According to B3LYP, strontium cerium oxide (P3m1, #156) (+1.6% biaxial strain in the (0001) plane) has a theoretical min. direct gap of 3.657 eV. According to MS2, InAlPAs (Pmm2, #25) (-2% uniaxial strain along [100]) has an effective mass of electrons of 0.30 m_e. According to DFT (PBEsol), Al2SiO5 (Pnnm) has a volume of 10.8 A^3/atom. As measured, it has a volume of 10.70 Å³/atom (298 K, diffraction). At the DFT (PBEsol) level, WSnSi (Cmcm, #63) (on the lattice of WGeSi) (remark: doubtful) shows an electronic DOS in a window of about ±0.2 eV centered on the Fermi energy of 0.108 states/eV per atom. According to SCAN, aluminium antimonide (+3% biaxial strain in the (001) plane, other dimensions held) has a hole eff. mass (directional harmonic avg.) of 0.158 m_e, a strain-induced change in total energy of 19.63 meV per atom and a mean in-plane stress σ_∥ (positive = tensile) of 3.360 GPa. In experiments on unstrained AlSb (F-43m), the hole mass is 0.4 m_e. At the WC level, IrMnS4 (P21/c, #14) (remark: doubtful) shows an electronic DOS in a window of about ±0.4 eV centered on the Fermi energy of 0.155 states/eV per atom. According to PET-OMat-S (machine-learned potential), WFe2Al (I4/mmm, #139) (remark: doubtful) has a θ_D^el of 312.9 K. According to DFT (PBEsol), CuAlW2O8 (C2/c) has a ρ_calc of 7.814 g cm⁻³, a mean nearest-neighbor separation of 1.873 Å, a unit-cell edge length a of 9.073 Å, a cell length b of 11.22 Å, a lattice constant c of 4.894 Å and an angle β between the conventional lattice vectors a and c of 90.31 °. According to PET-OMat-S+D3(BJ) (machine-learned potential), indium monoarsenide (remark: without LO-TO splitting) has a highest Γ-point phonon frequency of 209 1/cm. As measured, InAs (F-43m) has a highest zone-centre phonon of 214.8 cm⁻¹. According to GW (G0W0@PBE), cubic perovskite lead metastannate (Pm-3m, #221) has a theoretical band gap of 2.08 eV. Experiment gives PbSnO3 (Fd-3m) a band gap of 2.8 eV (powder, UV-vis diffuse reflectance). At the DFT (PBE) level, CoPtPdRu (Pmmm, #47) (on the lattice of CoPtPdNi) shows a magnetic moment per atom of 0.64 μ_B/atom. At the optB88-vdW level, WMoAgAl5 (P4/mmm) shows a volume of 15.7 A^3/atom. According to DFT (PBE), NiAl5 (P4/mmm, #123) has an electronic DOS in a window of about ±0.2 eV centered on the Fermi energy of 0.394 states/eV per atom, a Drude plasma energy ħω_p averaged over directions of 7.761 eV, an intraband plasma energy for polarisation parallel to the basal plane of 8.434 eV, an intraband plasma frequency ω_p (E ∥ c) of 6.198 eV, a ρ_0λ averaged over transport directions of 8.057 10⁻¹⁶ Ω m² and an in-plane ρλ product of 7.099 10⁻¹⁶ Ω m². At the DFT (PBE) level, SrPtSb (P-6m2, #187) (+1.5% biaxial strain in the (0001) plane, other dimensions held) shows an electronic DOS in a window of about ±0.2 eV centered on the Fermi energy of 0.515 states/eV per atom, an average Fermi velocity of 5.845 10⁵ m/s, a strain-induced change in total energy of 7.657 meV per atom and a mean in-plane stress σ_∥ (positive = tensile) of 2.879 GPa. At the DFT (PBEsol) level, NiCuAl3 (P3m1, #156) (remark: doubtful: it includes the strain energy of another functional's geometry) shows an enthalpy of formation of -0.43 eV per atom. According to PET-MAD-S 1.6 (machine-learned potential), GeSn2N4 (I-42d, #122) has a C44 of 100.4 GPa, a ν_VRH of 0.263 and a Vickers hardness H_V from an empirical formula of 9.443 GPa. According to DFT (PBE), La3YO6 (P3m1, #156) (-3% uniaxial strain along [1-100], other dimensions held) has an effective mass of electrons of 1.49 m_e. According to DFT (PBEsol), WTiCN (P-3m1, #164) (+1.5% biaxial strain in the (0001) plane, other dimensions held) has a mean nearest-neighbor separation of 2.171 Å, a distance from tungsten to the closest atom in its first coordination shell of 2.169 Å and a maximum first-shell W–neighbour separation r_max of 2.238 Å. At the WC level, rock-salt SrSe (Fm-3m) shows an effective mass of electrons of 0.35 m_e. According to GFN1-xTB (tight binding), rock-salt titanium(IV) carbide has a shear modulus (VRH average) of 140.5 GPa, an E_VRH of 359.7 GPa, a C11 of 463.6 GPa, a C12 of 177.4 GPa, a C44 of 138.8 GPa and a ν_VRH of 0.280. In experiments on it, the shear modulus is 182 GPa (cubic, 293 K, polycrystal average from single-crystal data), the Young's modulus is 462 GPa (298 K), the C11 is 512 GPa (single crystal), the C12 is 113 GPa (NaCl structure), the C44 is 175 GPa (NaCl structure) and the Poisson's ratio is 0.19 (face centered cubic). According to PET-MAD-S 1.6 (machine-learned potential), Sn2W2Se5Te3 (P3m1, #156) (remark: doubtful: it includes the strain energy of another functional's geometry) has an enthalpy of formation of -0.14 eV per atom. At the PBE+D3(BJ) level, WTaS2Se2 (P-6m2, #187) shows an electronic DOS in a window of about ±0.2 eV centered on the Fermi energy of 0.453 states/eV per atom. At the DFT-LDA level, cubic stannous telluride shows a volume of 30.3 A^3/atom. In the lab, it shows a volume of 31.55 Å³/atom (diffraction). According to DFT (PBE), CrTiHfN3 (I4mm) has a magnetic moment per atom of 0.34 μ_B/atom.